Crystal & Symmetry & System & Theory & Remark & Result & observed \\
\hline
platinum digermanide & Fm-3m & - & LDA & without LO-TO splitting & ω_max(Γ) 175 1/cm & - \\
CoPt2Al4 & R-3m & biaxially strained by -1.2% in the (0001) plane & HSE06 & - & density of electronic states g(E) within roughly 0.2 eV on either side of the Fermi level 0.121 states/eV per atom; strain energy Es 4.387 meV per atom; mean in-plane stress σ∥ (positive = tensile) -4.184 GPa & - \\
Sn3Ge2Si3 & Cm & - & SG4 & - & cell volume per atom 25.6 Å³ per atom & - \\
LuH2S2Cl & P21/m & - & MGGAC & doubtful & directional harmonic mean hole mass ⟨1/mh*⟩⁻¹ 0.926 m_e & - \\
Ca2Pd3As & R-3m & - & SevenNet-l3i5 (machine-learned potential) & - & ΔEf -0.82 eV atom⁻¹ & - \\
ScSbSe3 & P21/m & - & PET-OMAD-S (machine-learned potential) & - & ΔEf -0.95 eV atom⁻¹ & - \\
TaNbMo2 & P4/mmm & - & PBEsol & - & ρ_calc 11.86 g/cm³; mean nearest-neighbour (NN) spacing 2.766 Å; unit-cell edge length a 3.196 Å; unit-cell parameter c 6.385 Å; ⟨dNN⟩ (Mo site, 13-fold coordination) 2.931 Å & - \\
CdGa2GeAs4 & I-42m & at the lattice parameters of CdGa2SnAs4 & r2SCAN & - & lowest optical phonon frequency at Γ (imaginary shown as negative) 66.05 1/cm & - \\
K4OBrI & I4mm & - & SevenNet-l3i5 (machine-learned potential) & - & incompressibility 14 GPa & - \\
η-AuSn4 & Ccce & - & PBEsol+D3(BJ) & - & computed bandgap 0.00 eV & - \\
Au6BSn2 & Fm-3m & - & PBEsol & - & ΔEf 0.09 eV atom⁻¹ & - \\
HfRh2Zn & Pmmm & at the lattice parameters of TaRh2Zn & PBEsol & - & electron-phonon coupling parameter 0.174; electron MFP at 300 K 19.65 nm & - \\
CaRhNiGa2 & I-4m2 & - & r2SCAN+rVV10 & - & ΔEf -0.60 eV atom⁻¹ & - \\
SiO2 & Ama2 & - & SOGGA & - & cell volume per atom 15.4 Å³ per atom & SiO2 (P3221): volume = 12.58 Å³/atom (298 K, diffraction) \\
Co3NiFe4 & Im-3m & - & MACE-MPA-0 (machine-learned potential) & - & cell volume per atom 11.7 Å³ per atom & - \\
beryllium sulphide & R-3m & - & HSE06+D3 & - & cell volume per atom 15.6 Å³ per atom & - \\